We ran DFT-PBEsol on cubic Ag4PdCa (F-43m, cubic) (+0.5% biaxial strain in the (111) plane) and found that its volume is 18.7 Å^3/atom.

We ran DFT-PBEsol on tetragonal GaCuMg4 (I422, tetragonal) (-1.5% biaxial strain in the (100) plane) and found that its volume is 18.6 Å^3/atom.

When K2NiF4-type Ca2SiO4 is calculated with PBEsol+U, the volume is 10.6 Å^3/atom. In the lab, Ca2SiO4 (P21/c) shows a volume of 12.33 Å³/atom (diffraction).

We ran OFR2 on BaMg2InGa (I4mm) and found that its volume is 27.0 Å^3/atom.

We ran DFT (LDA) on B19 VPt (Pmma) and found that its volume is 13.5 Å^3/atom. Measurements on VPt (P4/mmm) find a volume of 14.08 Å³/atom (diffraction).

We ran HISS on tetragonal In3PtLa (I4mm, tetragonal) (+2% biaxial strain in the (001) plane) and found that its volume is 25.1 Å^3/atom.

When cubic HgMgLiSb (F-43m, cubic) is calculated with DFT (LDA), the volume is 20.5 Å^3/atom.

When TaRu3 (P63/mmc) is calculated with hybrid DFT (HSE06), the volume is 14.3 Å^3/atom.

We ran PET-OMAD-S (machine-learned potential) on rock-salt CdS (Fm-3m, cubic) (+4.5% uniaxial strain along [001]) and found that its volume is 20.2 Å^3/atom. As measured, unstrained CdS (F-43m) has a volume of 24.81 Å³/atom (diffraction).

When tetragonal VCu2LiSe4 (P-42m, tetragonal) is calculated with DFT (LDA), the volume is 21.7 Å^3/atom.

When trigonal CrTiSi3C5 (P3m1, trigonal) is calculated with DFT (LDA), the volume is 10.8 Å^3/atom.

When V4Te7Se (P3m1) is calculated with rVV10, the volume is 25.8 Å^3/atom.

We ran DFT (r2SCAN) on V4Fe3W (Im-3m) (remark: doubtful) and found that its volume is 13.2 Å^3/atom.

When La4Mg3Ga (R-3m) is calculated with r²SCAN+SOC, the volume is 30.0 Å^3/atom.

We ran DFT (r2SCAN) on monoclinic Sn4PbMgS6 (P2/m, monoclinic) and found that its volume is 24.1 Å^3/atom.

When monoclinic SnHfS4 (Cm, monoclinic) is calculated with HSE06+D3(BJ), the volume is 21.7 Å^3/atom.

When tetragonal ordered In2As0.5P0.5Bi (I-4, tetragonal) is calculated with HISS, the volume is 31.5 Å^3/atom.

We ran DFT-PBEsol on hexagonal BeMg3O4 (P63mc, hexagonal) and found that its volume is 10.5 Å^3/atom.

We ran MACE-MPA-0 (machine-learned potential) on TiRu2RhAl2 (Cmmm) (+1.2% uniaxial strain along [010]) and found that its volume is 14.0 Å^3/atom.

When BaAl2Se4 (Ama2) is calculated with DFT (r2SCAN), the volume is 30.4 Å^3/atom.

We ran DFT-PBEsol on tetragonal Hf2CO (I41/amd, tetragonal) and found that its volume is 11.9 Å^3/atom.

When BeO (P42/mnm) (+3% uniaxial strain along [100]) is calculated with DFT (LDA), the volume is 7.1 Å^3/atom. When unstrained BeO (P42/mnm) is measured, the volume is 6.97 Å³/atom (diffraction).

We ran r²SCAN+rVV10 on tetragonal FeYC (P4/nmm, tetragonal) and found that its volume is 14.6 Å^3/atom.

We ran DFT-PBEsol on trigonal Tl3Pd2 (P-3m1, trigonal) (-2.4% biaxial strain in the (10-10) plane) and found that its volume is 21.2 Å^3/atom.

When tetragonal CaRbCsCl4 (I4mm, tetragonal) (-1.2% biaxial strain in the (001) plane) is calculated with DFT-PBEsol, the volume is 32.9 Å^3/atom.

We ran MS-PBEl on rhombohedral GaRuSr2 (R3m, rhombohedral) and found that its volume is 33.4 Å^3/atom.

When In4AlSb3P2 (Cm) (+1% biaxial strain in the (001) plane) is calculated with PET-OMAD-S (machine-learned potential), the volume is 29.7 Å^3/atom.

We ran DFT (r2SCAN) on CoCu5 (Cmmm) and found that its volume is 11.5 Å^3/atom.

We ran DFT-PBEsol on KMg2BO3Br2 (R32) and found that its volume is 23.0 Å^3/atom.

When rhombohedral AlLuY2O6 (R-3, rhombohedral) is calculated with DFT-PBEsol, the volume is 12.0 Å^3/atom.

When TiNbGeC (P-6m2) is calculated with DFT (r2SCAN), the volume is 13.8 Å^3/atom.

When Ru2CuAl3 (Cmmm) is calculated with DFT (r2SCAN), the volume is 13.1 Å^3/atom.